First-principles data

Crystal & Space group & Case & expt. & Theory & Remark & Result \\
\hline
VSe & P63/mmc & (11-20) surface, 7.3 Å film & - & PW91 & not the ground state & calculated band gap 0.00 eV \\
Nb$_2$TiHf$_3$N$_6$ & C2/m & - & - & DFT (PBE) & - & formation energy -1.50 eV/atom \\
TaSiC2 & P3m1 & N substituting for C (site 5 of 6), 1 in 18 & - & DFT (PBEsol) & - & substitution energy -2.04 eV \\
(11$\bar{2}$0) GaBP$_2$ surface & P3m1 & 3.5 Å film & - & HSE06@PBE & - & calculated band gap 1.98 eV \\
ScTaB2 & Pmn21 & (100) surface, 9.4 Å film & - & DFT (PBE) & - & density of states within about 0.2 eV of the Fermi level 0.541 states/eV per atom \\
HfO2 & P42/nmc & (100) surface, 14.4 Å film & bulk HfO2 (phase not stated): band gap 6.0 eV & HSE06@PBE & - & calculated band gap 5.56 eV \\
hcp Ru & P6$_3$/mmc & substitutional gold dopant (Au$_{\mathrm{Ru}}$), 6.25% Au & - & DFT-LDA & - & density of states within about 0.4 eV of the Fermi level 0.891 states/eV per atom \\
Nb$_4$CN$_2$ & I$\bar{4}$m2 & - & - & r²SCAN+SOC & - & density of states within about 0.4 eV of the Fermi level 0.425 states/eV per atom \\
VSe$_2$ & P$\bar{3}$m1 & atomically thin sheet, 4 layers & VSe2 (P-3m1): work function 5 eV (film, 1 layer, 300 K, synchrotron photoemission) & r2SCAN meta-GGA & not the ground state; doubtful & work function 5.09 eV \\
(11$\bar{2}$0) MgSiN$_2$ surface & P3m1 & 9.3 Å film & MgSiN2 (Pna21): smallest direct gap 6.35 eV (film, optical transmittance) & PBE0@PBE & - & calculated smallest direct gap 3.727 eV \\
TiHfCl$_8$ & P2 & - & - & optB88-vdW & - & bulk modulus 18 GPa \\
SnSi$_3$Ge$_2$N$_8$ & Pm & - & - & r2SCAN meta-GGA & doubtful & hole mass (harmonic mean over directions) 1.767 m_e \\
(100) t-ZrO$_2$ surface & - & 5.4 Å film & ZrO2 (tetragonal, P42/nmc): smallest direct gap 5.87 eV (film, nanostructure, 5 nm layers in Al2O3 nanolaminate, Al2O3 absorption subtracted, optical transmission and reflection) & vdW-DF-cx & - & calculated smallest direct gap 2.509 eV \\
TiWSe$_4$ & - & atomically thin sheet & - & DFT-LDA & - & density of states within about 0.4 eV of the Fermi level 0.566 states/eV per atom \\
(001) ZrHf$_2$C$_3$ surface & Immm & 14.6 Å film & - & DFT-LDA & - & surface energy 4.08 J/m2 \\
Au2Cu & P-3m1 & - & - & LDA (VWN) & - & calculated band gap 0.00 eV \\
(010) SnGeS$_2$ surface & Cm & 7.7 Å film & - & WC & - & electron affinity 3.75 eV \\
Ti$_2$GeSi$_3$ & P2/c & - & - & DFT (PBEsol) & - & density of states within about 0.4 eV of the Fermi level 0.361 states/eV per atom \\
CsKH2F4 & I422 & - & - & DFT (PBEsol) & - & volume 16.1 Å³/atom \\
AuAg$_3$Mg$_4$ & Im$\bar{3}$m & - & - & PET-MAD-S 1.6 (machine-learned potential) & - & formation energy -0.33 eV/atom \\
Zn$_2$Mg$_2$S$_3$Se & Cm & under +1.6% of biaxial strain in the (10-10) plane (on the ordered crystal's own axes) & - & AM05 & doubtful & calculated widest gap near the Fermi level 2.007 eV; calculated gap between filled and empty levels 2.007 eV \\
FeTi2S4 & C2/m & (001) surface, 10.1 Å film & - & r2SCAN meta-GGA & doubtful: it includes the strain energy of another functional's geometry & surface energy 1.74 J/m2 \\
GaAu$_2$Li$_4$As & R3m & - & - & DFT (PBE) & - & density of states within about 0.4 eV of the Fermi level 0.233 states/eV per atom \\
body-centered cubic Mg & - & - & Mg (hcp, P63/mmc): bulk modulus 35.4 GPa (polycrystal) & MEAM (force field) & - & bulk modulus 37 GPa \\